Simulation summary

[GGA-PBEsol] fcc Pt: volume = 15.1 Å³/atom; vs expt.: volume = 15.09 Å³/atom (diffraction)
[HSE06@PBE] ordered W0.75Mo0.25Se2 (No. 25): calculated band gap = 1.27 eV
[CHGNet 0.3.0 (machine-learned potential)] CoNiSi4 (No. 123): volume = 13.1 Å³/atom
[PBE0@PBE] cubic SrZrO3 (No. 221), at 2.5 GPa: calculated smallest direct gap = 6.271 eV
[HSE06@PBE] Se2S (No. 5), ε_biax = -2% in the (001) plane: calculated smallest direct gap = 1.461 eV
[GGA-PBE] KO3Cl (Pnma): volume = 18.7 Å³/atom; vs expt.: volume = 17.35 Å³/atom (296 K, diffraction)
[GGA-PBEsol] PbHg2SSe2 (No. 164): density of states within about 0.2 eV of the Fermi level = 0.169 states/eV per atom
[GGA-PBEsol] ordered Cd0.5Hg0.5Se (No. 115), in the CdHgS2 lattice: mean distance to the nearest neighbour = 2.531 Å, mean distance from the Se site to its 4 nearest neighbours = 2.537 Å
[r²SCAN] PbTi2GeO6 (No. 99): calculated smallest direct gap = 2.721 eV
[GGA-PBEsol] WN (P63mc) (remark: without LO-TO splitting): highest zone-center phonon frequency = 731 cm-1
[GGA-PBE] PrFe4Sb2 (No. 136): volume = 18.2 Å³/atom
[GGA-PBE] zircon-type LaPO4: lowest optical phonon at the zone centre (negative if imaginary) = 110.7 cm⁻¹
[DFT-LDA] BaCd2P2 (No. 164), ε_biax = -0.8% in the (0001) plane: hole mass (harmonic mean over directions) = 0.160 m_e, energy relative to the unstrained cell = 1.417 meV/atom, mean in-plane stress, positive in tension = -1.115 GPa
[rev-vdW-DF2] Ge2InSbTe5 (P3m1): density of states within about 0.2 eV of the Fermi level = 0.335 states/eV per atom
[PBE+D3] In2NAs (P3m1), +1% biaxial strain in the (0001) plane: density of states within about 0.2 eV of the Fermi level = 0.199 states/eV per atom, mean Fermi velocity = 3.481 10⁵ m/s, energy relative to the unstrained cell = 1.643 meV/atom, mean in-plane stress, positive in tension = 1.174 GPa
[GGA-PBE] Ru4SiPd (No. 187): formation energy = 0.18 eV/atom
[DFT-LDA] ScInN2 (P4/mmm), +1% uniaxial strain along [110]: calculated smallest direct gap = 0.687 eV
[GGA-PBE] LiCuCl2 (P3m1): static dielectric constant = 6.2
[HSE06@PBE] GaAl2PAs2 (No. 156), at 0.5 GPa: calculated band gap = 1.92 eV
[GGA-PBEsol] inverse perovskite LiBaF3: lattice constant a = 3.955 Å, density = 5.403 g/cm³, mean distance to the nearest neighbour = 2.141 Å; vs expt.: a = 3.996 Å (inverse cubic perovskite, X-ray powder diffraction), density = 5.2 g/cm³
[vdW-DF-cx] AgAuB2C2 (No. 164), ε_biax = -2% in the (0001) plane: calculated band gap = 0.00 eV
[r²SCAN] Sr2HfFeO6 (No. 225), treated as non-magnetic (remark: doubtful): density of states within about 0.4 eV of the Fermi level = 0.619 states/eV per atom
[MACE-MPA-0 (machine-learned potential)] RuCu2Co2 (No. 139): elastic constant C44 = 110.6 GPa
[DFT-LDA] Li6CuGa (No. 187): lowest optical phonon at the zone centre (negative if imaginary) = 62.59 cm⁻¹
[vdW-DF-cx] Sc2H3Br3 (No. 155): formation energy = -1.35 eV/atom
[PBE+D3(BJ)] Ti2CTe2 (No. 139), at 6 GPa: density = 6.285 g/cm³, mean distance to the nearest neighbour = 2.339 Å, mean distance from the Te site to its 5 nearest neighbours = 2.929 Å
[GGA-PBEsol] GaAlO3 (Cm), -1.5% biaxial strain in the (001) plane: longest distance from O to its first shell of neighbours = 2.032 Å, strain normal to the (001) plane = 0.985 %
[Tersoff (force field)] Si5C (No. 119), +2% axial strain in the [001] direction (remark: doubtful: it relaxed to a cell whose proportions differ from the given one's by over 8%): volume = 16.2 Å³/atom
[MACE-MPA-0+D3(BJ) (machine-learned potential)] M'-type YTaO4: energy relative to the C2/m structure = -102.2 meV/atom
[vdW-DF-cx] MoCo2B4 (No. 71): volume = 8.2 Å³/atom; vs expt.: volume = 8.34 Å³/atom (diffraction)
[GGA-PBEsol] NiW (No. 25): volume = 13.1 Å³/atom
[GGA-PBEsol] AgCrSeTe (No. 160), ε_biax = -3% in the (0001) plane: density of states within about 0.2 eV of the Fermi level = 0.458 states/eV per atom, mean Fermi velocity = 3.859 10⁵ m/s, spin polarisation near the Fermi level = 91.03 %, largest spin moment on one atom = 2.898 μB, energy relative to the unstrained cell = 8.499 meV/atom, mean in-plane stress, positive in tension = -1.365 GPa